r2SCAN gives Y2Au4AlSi3 (yttrium gold aluminum silicide) [#115] an electronic density of states N(E_F) with SO coupling of 0.24 per eV per atom.

r²SCAN+U+rVV10 gives FeBr2·4H2O [#14] an average partial charge on iron by Bader partitioning of 1.48 e, an average partial charge on oxygen by Bader partitioning of -1.24 e, an average partial charge on hydrogen by Bader partitioning of 0.61 e and an average partial charge on bromine by Bader partitioning of -0.70 e.

r2SCAN gives intermetallic Au2Zn4Sn [#136] a (ρλ)_max (worst transport axis) of 14.4 ×10⁻¹⁶ Ω m².

r2SCAN predicts that KHTeO3 [#2] has a m_e* at 26° from [1−1−1] of 1.0 m_0, a m_e* at 21° from [111] of 1.1 m_0 and a m_e* at 15° from [1−11] of 1.7 m_0.

r²SCAN+SOC gives K3Bi3SnS8 (potassium bismuth tin sulfide) [#166] a spin splitting of the valence band of 0.00 meV, a linear-in-k valence-band spin-splitting parameter of 0.00 eV Å, a spin splitting of the conduction band of 0.00 meV and a SOC-induced spin-splitting parameter α (conduction band) of 0.00 eV Å.

r2SCAN gives Sc2GaAl3 [Pmm2] a (ρλ)_max (worst transport axis) of 24.5 ×10⁻¹⁶ Ω m².

r2SCAN gives CsNaAgF6 (cesium sodium silver fluoride) [#5] a net spin moment of 0.1 Bohr magnetons per atom.

r²SCAN shifted to the HSE06 gap predicts that Ag2VF7 (silver vanadium fluoride) [#15] has a theoretical absorption onset energy minus bandgap of 0.03 eV, a direct absorption edge (α = 10 μm⁻¹) of 1.45 eV, a direct absorption coefficient at 589 nm of 17 per μm and a η_max of an ideal 0.5 μm thick solar cell (direct transitions only) of 32.2 %.

r²SCAN+rVV10 gives KTl3Br6 (potassium thallium bromide) [#14] a cell volume per atom of 34 A^3/atom.

r2SCAN gives intermetallic NiSn4 [#68] a R at λ = 450 nm of 71 %, a R at λ = 550 nm of 71 %, a R at λ = 633 nm of 73 % and a R at λ = 650 nm of 73 %.

r²SCAN+rVV10 gives CsInPuSe3 [P21/m] a magnitude of the In quadrupole coupling constant of 128 MHz and a frequency of the uppermost In NQR line of 21.3 MHz.

r²SCAN+SOC predicts that Rb2MgZnF6 (rubidium magnesium zinc fluoride) [#123] has a bandgap (r2SCAN, SOC included) of 5.99 eV.

r²SCAN+rVV10 shifted to the HSE06 gap predicts that CsScP2Se4S3 [C2] has a refractive index n_b at 589 nm of 2.44, a refractive index at 589 nm nearly normal to the ab plane of 2.45 and a refractive index at 589 nm in a direction 4° from the a axis of 2.62.

r2SCAN predicts that MgNb3S6 (magnesium niobium sulfide) [#182] has a bare Drude plasma energy of 2.41 eV, a lowest of the three principal unscreened plasma energies of 1.49 eV, a lowest bulk plasmon energy of 0.82 eV, an optical transparency window width ΔE above the plasmon of 1.04 eV, an opaque-surface solar absorptance α_sol of 69 % and a light transmittance τ_v of a 10 nm layer of 43 %.

r²SCAN+rVV10 predicts that C9H9CrNO7 [#9] has a C 2p orbital occupancy per atom of 2.3, an occupied C 2p band centre relative to the VBM of -5.67 eV, an O 2p orbital occupancy per atom of 4.4 and an occupied O 2p band centre relative to the VBM of -5.85 eV.

HSE06 gives LiPbGaF6 [P312] a theoretical min. direct gap of 6.69 eV, a theoretical energy gap including spin-orbit interaction of 5.81 eV and a theoretical lowest direct bandgap including spin-orbit interaction of 5.81 eV.

r2SCAN predicts that β-Ti3Au [Pm-3n] (remark: metallic, and in good metals electrons carry most of the heat) has a κ_el at 300 K from the Wiedemann–Franz relation of 17 W m-1 K-1, a bulk-to-shear modulus ratio of 1.92, a longitudinal wave speed c_L of 5.38 km s⁻¹, a speed of sound (transverse waves) of 2.99 km s⁻¹, an average sound speed v_avg of 3.33 km s⁻¹, a T_D of 390 K and a minimum lattice thermal conductivity of 0.98 W m-1 K-1.

r2SCAN gives intermetallic TmPdSn [#189] a Tm 5d orbital occupancy per atom of 2.1, a thulium 5d band centre (filled states only, Fermi level at zero) of -2.55 eV, a Pd 4d orbital occupancy per atom of 9.3, a palladium 4d band centre (filled states only, Fermi level at zero) of -3.64 eV, a Sn 5s orbital occupancy per atom of 1.3 and a tin 5s band centre (filled states only, Fermi level at zero) of -7.87 eV.

r2SCAN gives Sm2Tl [Pmmn] an interband ε_2 at 0.5 eV of 43, an interband ε_2 at 0.75 eV of 41, an interband ε_2 at 1 eV of 30, an interband ε_2 at 1.25 eV of 27, an interband ε_2 at 1.5 eV of 25 and an interband ε_2 at 2 eV of 18.

r2SCAN predicts that intermetallic TiCoIr6 [#123] has a Ti 3d orbital occupancy per atom of 2.9, a titanium 3d band centre (filled states only, Fermi level at zero) of -2.69 eV, a Co 3d orbital occupancy per atom of 7.6, a cobalt 3d band centre (filled states only, Fermi level at zero) of -3.05 eV, an Ir 5d orbital occupancy per atom of 7.9 and an iridium 5d band centre (filled states only, Fermi level at zero) of -3.50 eV.

r2SCAN predicts that K3Ag2PdF9 (potassium silver palladium fluoride) [#164] has an electric field gradient V_zz at Ag of -0.129 ×10²¹ V/m² and an asymmetry parameter of the electric field gradient at Ag of 0.00.

r2SCAN predicts that dhcp aluminium [#194] has a cell volume per atom of 16 A^3/atom. Experimentally, Al (Fm-3m) has a volume of 16.41 Å³/atom (diffraction).

r2SCAN predicts that BiNb6S8 (bismuth niobium sulfide) [#147] has a density of states at the Fermi level of 0.33 per eV per atom.

r²SCAN+rVV10 predicts that C13H14N2 [#2] has a density of 1.26 g/cm3.